BaSrTi2O6 (No. 160) / r2SCANh / theoretical bandgap 3.35 eV [observed: BaSrTi2O6 (alloy, Pm-3m): band gap 3.46 eV (film, optical absorption edge)]
2H-WTe2 (P63/mmc) / rVV10 / wavenumber of the lowest-lying optical phonon at the Brillouin zone centre (negative if imaginary) 21.28 cm-1
SnPbTi2O6 (P4mm) / PBE (remark: without LO-TO splitting) / highest-frequency Γ mode without LO–TO splitting 777 cm-1
HfVNb2N4 (No. 10) / PET-OMat-S (machine-learned potential) (remark: without LO-TO splitting) / highest-frequency Γ mode without LO–TO splitting 582 cm-1
CsNaSeO4 (No. 164) / optB88-vdW (remark: doubtful: it includes the strain energy of another functional's geometry) / E_form -1.47 eV atom⁻¹
SnCdS2 (No. 123) / rVV10 / atomic volume 23.2 Å³/atom
Ta2HfC3 (No. 71) / PET-OMAD-S (machine-learned potential) (remark: without LO-TO splitting) / highest-frequency Γ mode without LO–TO splitting 655 cm-1
SrRuO3 (Pnma), -3% uniaxial strain along [001] / PBEsol / cell parameter a 5.580 Å / lattice parameter b 7.868 Å / c lattice constant 5.367 Å / density ρ 6.672 g/cm³ / mean nearest-neighbor separation 2.068 Å / shortest O–X distance (X in the first shell) 1.971 Å [observed: SrRuO3 (orthorhombic perovskite (GdFeO3 type), Pnma): a = 5.567, b = 5.53, c = 7.845 Å (300 K, Pbnm setting, x-ray and neutron diffraction, on the paper's own axes); unstrained SrRuO3 (orthorhombic, Pnma): density 6.484 g/cm³]